Calculated properties

PBEsol gives spinel magnesium indium selenide a highest phonon frequency at q = 0 for the cell used in the calculation of 255.5 cm-1. SevenNet-l3i5+D3(BJ) (machine-learned potential) gives cubic Zn3PbTe4 in #215 a highest phonon frequency at q = 0 for the cell used in the calculation of 176.5 cm-1 and a formation energy referenced to the F-43m phases of ZnTe and PbTe of 47.72 meV per atom. r²SCAN gives monoclinic Sn2Si8GeC in #8 a highest phonon frequency at q = 0 for the cell used in the calculation of 673.8 cm-1 and a formation energy referenced to the P3m1 phases of SnSi4C and SnSi4Ge of 15.22 meV per atom. PBEsol gives monoclinic BaSrAg2Se3 in #8 a highest phonon frequency at q = 0 for the cell used in the calculation of 177.9 cm-1 and a formation energy referenced to the C2/m phases of Ba2Ag2Se3 and Sr2Ag2Se3 of 7.672 meV per atom. PET-OMat-S (machine-learned potential) predicts that tetragonal Cs2NiF5 in #123 (uniaxial strain ε = -1.2% along [001]) has a highest phonon frequency at q = 0 for the cell used in the calculation of 543.3 cm-1. PBEsol gives zinc-blende indium bismuthide a highest phonon frequency at q = 0 for the cell used in the calculation of 141.5 cm-1, a polycrystalline Poisson's ratio ν (Hill average) of 0.321, a speed of sound (longitudinal, polycrystalline) of 2.792 km/s, a transverse acoustic velocity v_T in polycrystalline form of 1.433 km/s and a Debye characteristic temperature from elastic data of 142.1 K. As measured, InBi (P4/nmm) has a Debye temperature of 120 K (single crystal, calorimetric, adiabatic heat-pulse calorimetry). HSE06+D3 gives monoclinic LiScI4 in #10 a highest phonon frequency at q = 0 for the cell used in the calculation of 285.0 cm-1. HSE06 predicts that rhombohedral NaO3At in #161 has a highest phonon frequency at q = 0 for the cell used in the calculation of 748.1 cm-1.